Computed values

[DFT-LDA] Al15SnSe12S4 in P3m1: calculated largest energy gap near the Fermi level = 1.019 eV, calculated HOMO-LUMO gap = 0.000 eV
[PBE0@PBE] WMoSe2Te2 in P3m1, S substituting for Se (site 1 of 4), 1 in 12: calculated largest energy gap near the Fermi level = 1.702 eV, calculated HOMO-LUMO gap = 1.702 eV
[AM05] SnSi2C3 in I-4m2: calculated largest energy gap near the Fermi level = 1.074 eV, calculated HOMO-LUMO gap = 1.074 eV
[HSE06 hybrid DFT] anti-PbCl2-type Cs2Se, neutral Cs vacancy (V_Cs) (4-fold site), 24 atoms per supercell: calculated largest energy gap near the Fermi level = 2.529 eV, calculated HOMO-LUMO gap = 0.244 eV, M_tot per cell = 1 μB, maximum local spin moment = 0.116 μB
[AM05] rhombohedral Al4C3 in R-3m, under +1.5% of biaxial strain in the (0001) plane: calculated largest energy gap near the Fermi level = 1.224 eV, calculated HOMO-LUMO gap = 1.224 eV [expt.: unstrained Al4C3 (R-3m): band gap = 2.3 eV (single crystal, optical absorption)]
[HSE06 hybrid DFT] Cr2ZnO4 in No. 141, neutral O vacancy (V_O), 28 atoms per supercell: calculated largest energy gap near the Fermi level = 2.772 eV, calculated HOMO-LUMO gap = 2.772 eV, M_tot per cell = 0.000 μB, maximum local spin moment = 3.016 μB
[HSE06 hybrid DFT] Sn3S2Se4, sheet: calculated largest energy gap near the Fermi level = 1.646 eV, calculated HOMO-LUMO gap = 1.646 eV
[r2SCAN meta-GGA] SnCdF6 in No. 148: calculated largest energy gap near the Fermi level = 4.617 eV, calculated HOMO-LUMO gap = 4.617 eV
[DFT (PBEsol)] NbYO4 in No. 13: calculated largest energy gap near the Fermi level = 3.396 eV, calculated HOMO-LUMO gap = 3.396 eV [expt.: NbYO4 (monoclinic fergusonite, C2/c): band gap = 4.55 eV (powder, UV-vis diffuse reflectance)]
[DFT-LDA] Mg2AsBr in No. 160, neutral As vacancy (V_As), 28 atoms per supercell: calculated largest energy gap near the Fermi level = 0.798 eV, calculated HOMO-LUMO gap = 0.000 eV
[DFT (PBE)] ordered InTe0.5Se0.5, Te-site P (P_Te) in a sheet, 25% P substitution: calculated largest energy gap near the Fermi level = 0.787 eV, calculated HOMO-LUMO gap = 0.091 eV
[HSE06 hybrid DFT] ordered Mg0.5Cd0.25Zn0.25Te in No. 156, Zn-site In (In_Zn), site fraction 1/4 (remark: doubtful): calculated largest energy gap near the Fermi level = 1.091 eV, M_tot per cell = 0.499 μB, maximum local spin moment = 0.137 μB
[PBE0@PBE] ZnSn2O3 in No. 11, Zn-site Cd (Cd_Zn), site fraction 1/4: calculated largest energy gap near the Fermi level = 1.836 eV, calculated HOMO-LUMO gap = 1.836 eV
[BLYP+D3(BJ)] SnGe2SiO8 in Imm2, Al substituting for Ge (site 1 of 2), 1 in 6: calculated largest energy gap near the Fermi level = 1.999 eV, calculated HOMO-LUMO gap = 0.000 eV
[DFT (PBE)] WSrO4 in No. 141, W-site vanadium, 12.5% V substitution: calculated largest energy gap near the Fermi level = 3.803 eV, calculated HOMO-LUMO gap = 0.181 eV
[r2SCAN meta-GGA] YInV2O8 in I-4, neutral V vacancy (site 1 of 2), 24-atom cell: calculated largest energy gap near the Fermi level = 1.604 eV, calculated HOMO-LUMO gap = 0.000 eV
[PBE+D3(BJ)] HfPtS4 in C2/m, neutral Hf vacancy, 36-atom cell: calculated largest energy gap near the Fermi level = 0.538 eV, calculated HOMO-LUMO gap = 0.538 eV
[HSE06@PBE] ordered Cd0.5Zn0.5Se in No. 115, Zn-site Mg (Mg_Zn), site fraction 1/8: calculated largest energy gap near the Fermi level = 1.788 eV, calculated HOMO-LUMO gap = 1.788 eV [expt.: undoped Cd0.5Zn0.5Se (alloy, F-43m): band gap = 2.1 eV (experimental value quoted from Adachi's 2009 compilation)]
[HSE06+D3(BJ)] ZnMg6S7 in No. 166: calculated largest energy gap near the Fermi level = 2.932 eV, calculated HOMO-LUMO gap = 2.932 eV
[DFT (PBE)] MgZn7O8 in P3m1, P substituting for O (site 7 of 8), 1 in 24: calculated largest energy gap near the Fermi level = 0.308 eV, calculated HOMO-LUMO gap = 0.000 eV
[HSE06 hybrid DFT] Gd3LaO6 in No. 6: calculated largest energy gap near the Fermi level = 5.278 eV, calculated HOMO-LUMO gap = 5.278 eV, maximum local spin moment = 6.862 μB
[DFT (PBE)] ZrSiC2 in No. 186, Si-site Al (Al_Si), site fraction 1/8: calculated largest energy gap near the Fermi level = 0.870 eV, calculated HOMO-LUMO gap = 0.000 eV
[DFT-LDA] defect chalcopyrite Ga2CdSe4: calculated largest energy gap near the Fermi level = 1.258 eV, calculated HOMO-LUMO gap = 1.258 eV [expt.: band gap = 2.43 eV (single crystal, photoelectric measurements)]
[DFT (PBEsol)] Ga3Al3P2As4 in P3m1: calculated largest energy gap near the Fermi level = 0.944 eV, calculated HOMO-LUMO gap = 0.944 eV
[DFT (PBEsol)] ordered In0.6Ga0.4P0.8As0.2 in No. 8: calculated largest energy gap near the Fermi level = 0.438 eV, calculated HOMO-LUMO gap = 0.438 eV
[HSE06+D3(BJ)] ordered In0.25Ga0.75Se in No. 156, In-site Cd (Cd_In), site fraction 1/4: calculated largest energy gap near the Fermi level = 1.188 eV, calculated HOMO-LUMO gap = 0.000 eV
[DFT (PBE)] ordered CdS0.6Se0.4 in No. 8, neutral Se vacancy (V_Se) (site 2 of 2), 30 atoms per supercell: calculated largest energy gap near the Fermi level = 0.924 eV, calculated HOMO-LUMO gap = 0.924 eV
[r2SCAN meta-GGA] Cd2Sn2AsP3 in C2: calculated largest energy gap near the Fermi level = 0.562 eV, calculated HOMO-LUMO gap = 0.562 eV
[DFT (PBE)] Zn2HgS3 in No. 186: calculated largest energy gap near the Fermi level = 0.617 eV, calculated HOMO-LUMO gap = 0.617 eV
[r2SCAN meta-GGA] cubic BP, P-site Ge (Ge_P), site fraction 1/16: calculated largest energy gap near the Fermi level = 1.373 eV, calculated HOMO-LUMO gap = 0.000 eV [expt.: undoped BP (F-43m): band gap = 2.0 eV (300 K)]
[HSE03] Al2ScN3 in No. 164: calculated largest energy gap near the Fermi level = 2.958 eV, calculated HOMO-LUMO gap = 2.958 eV
[r2SCAN meta-GGA] chalcopyrite AlCuS2, neutral Cu self-interstitial (Cu_i), 32 atoms per supercell: calculated largest energy gap near the Fermi level = 1.651 eV, calculated HOMO-LUMO gap = 0.000 eV [expt.: undoped AlCuS2 (chalcopyrite, I-42d): band gap = 3.5 eV (298 K)]